DFT results

As measured, undoped CaTa4O11 (P6322) has a band gap of 4.4 eV (powder). r²SCAN0 predicts that tantalum-site hafnium (Hf<sub>Ta</sub>) (site 2 of 2) in calciotantite (CaTa<sub>4</sub>O<sub>11</sub>) (substituted fraction x = 1/8) (remark: doubtful) has a calculated widest band gap in the vicinity of the Fermi level of 3.046 eV.

r²SCAN+rVV10 predicts that the (001) PdAu<sub>2</sub>Al<sub>6</sub> surface [Immm, orthorhombic] (12.6 Å thick) (remark: doubtful: it includes the strain energy of another functional's geometry) has a specific surface energy of 1.5 J/m^2.

PET-OMat-S (machine-learned potential) gives ordered Ta<sub>2</sub>Mo<sub>0.5</sub>W<sub>0.5</sub>Co<sub>5</sub> [Fmmm, orthorhombic] an isotropic shear modulus μ (Hill approximation) of 92.04 GPa, a Young's modulus E in the Hill approximation of 243.0 GPa, a frequency of the highest optical mode at Γ in the computed cell of 254.2 1/cm, an E<sub>mix</sub> (ref. Ta<sub>2</sub>WCo<sub>5</sub> and Ta<sub>2</sub>MoCo<sub>5</sub>, both Pmmm) of -1.246 meV atom⁻¹, a Poisson's ratio ν<sub>H</sub> in the Hill approximation of 0.320 and an aggregate compressional wave velocity V<sub>P</sub> of 5.204 km s⁻¹.

r2SCAN meta-GGA gives rhodium-site iron (Fe<sub>Rh</sub>) (site 1 of 2) in MoRh<sub>2</sub> [Pnma, orthorhombic] (substituted fraction x = 1/16) a unit-cell edge length a of 4.743 Å, a b of 4.320 Å, a lattice constant c of 8.238 Å, a mean dopant–neighbour distance over the 12 closest atoms of 2.682 Å and a volumetric strain based on volume per atom of -0.925 %.

PBEsol+SOC gives FeCoPd2 [I4/mmm] a net magnetization of 1.4 μB per atom.

DFT (PBEsol) predicts that Mg<sub>4</sub>ScTi<sub>3</sub>Rh<sub>4</sub>Pt<sub>4</sub> [P-42m, tetragonal] (remark: doubtful: the cell and its end members may not have kept one structure) has an E<sub>mix</sub> (ref. MgScRhPt and MgTiRhPt, both P-42m) of -2.999 meV atom⁻¹.

r2SCAN meta-GGA gives the (11-20) Y<sub>4</sub>ZnC<sub>2</sub>Bi surface [P-6m2, hexagonal] (5.4 Å thick) a specific surface energy of 1.2 J/m^2.

TM predicts that the (10-10) IrAl<sub>2</sub> surface [P-62m, hexagonal] (6.1 Å thick) (remark: doubtful: it includes the strain energy of another functional's geometry) has a specific surface energy of 2.2 J/m^2.

HSE06 hybrid DFT gives a neutral oxygen interstitial defect (O<sub>i</sub>) in Hf<sub>4</sub>CuSi [P4/mcc, tetragonal] (24-site supercell, all Δμ = 0 relative to the elemental phases) (remark: doubtful: it includes the strain energy of another functional's geometry) a ΔE<sub>f</sub> of -4.2 eV.

HISS gives the (100) Ba<sub>4</sub>Bi<sub>2</sub>O surface [I4mm, tetragonal] (10.4 Å thick) a valence band maximum below the vacuum level of 2.5 eV.

r2SCAN meta-GGA gives a neutral calcium-on-strontium antisite (Ca<sub>Sr</sub>) (site 1 of 2) in ordered Ba<sub>0.25</sub>Sr<sub>0.5</sub>Ca<sub>0.25</sub>Se [P2/m, monoclinic] (32-site supercell, all Δμ = 0 relative to the elemental phases) a ΔE<sub>f</sub> of 0.4 eV.

DFT (PBEsol) gives Ni<sub>3</sub>AlTe<sub>4</sub> [I-42m, tetragonal] an enthalpy of formation of -0.1 eV atom⁻¹.

HSE12 predicts that zinc-site cadmium (Cd<sub>Zn</sub>) (11-fold site) in Ir<sub>2</sub>AuZn<sub>4</sub> [Cmmm, orthorhombic] (substituted fraction x = 1/16) has a DOS within ~0.4 eV of E<sub>F</sub> of 0.206 states/eV per atom.

rVV10 predicts that a neutral selenium-on-sulfur antisite (Se<sub>S</sub>) (site 2 of 6) in Mo<sub>3</sub>VS<sub>6</sub>Se<sub>2</sub> [Pm, monoclinic] (24 atoms per supercell) has a DOS within ~0.4 eV of E<sub>F</sub> of 0.361 states/eV per atom.

DFT (PBEsol) predicts that Mn5Fe2Ni3 [Cmmm] has a net magnetization of 1.9 μB per atom.

r2SCAN meta-GGA gives sulfur-site selenium (Se<sub>S</sub>) in KInS [Cmcm, orthorhombic] (substituted fraction x = 1/12) a substitution energy of 0.2 eV.

r2SCAN meta-GGA gives the (001) MgZn<sub>2</sub> surface [C2/c, monoclinic] (4.8 Å thick) a DOS within ~0.2 eV of E<sub>F</sub> of 0.435 states/eV per atom.

optB86b-vdW predicts that a neutral Al-on-W antisite (14-fold site) in Nb5W4Al [P4/mmm] (40-atom cell, from the pure elements) (remark: doubtful: it includes the strain energy of another functional's geometry) has a ΔE<sub>f</sub> of 0.1 eV.

r²SCAN+SOC predicts that Pb substituting for Ag in Pd5AgSi [P4/mmm] (1 in 4) has a DOS within ~0.4 eV of E<sub>F</sub> of 0.427 states/eV per atom.

DFT (PBEsol) predicts that the (100) AgBGeO<sub>4</sub> surface [I-4, tetragonal] (4.9 Å thick) has a specific surface energy of 0.5 J/m^2.

SOGGA gives the (110) Co<sub>2</sub>Pt<sub>2</sub>Cu surface [Imm2, orthorhombic] (6.4 Å thick) a DOS within ~0.2 eV of E<sub>F</sub> of 1.061 states/eV per atom, a spin polarization near the Fermi level of -62.26 % and a maximum local spin moment of 1.894 μB.

DFT-LDA predicts that the (101) ordered PbS<sub>0.5</sub>Se<sub>0.5</sub> surface [I4<sub>1</sub>/amd, tetragonal] (10.7 Å thick) has an EA of 3.8 eV.

HSE06 hybrid DFT predicts that silicon-site indium (In<sub>Si</sub>) in tetragonal silicon disulfide (substituted fraction x = 1/16) has a net spin magnetic moment per cell of 1 μB and a maximum local spin moment of 0.095 μB.

DFT (PBEsol) predicts that the (110) CsLiSeO<sub>4</sub> surface [F-43m, cubic] (11.5 Å thick) has a valence band maximum below the vacuum level of 6.3 eV.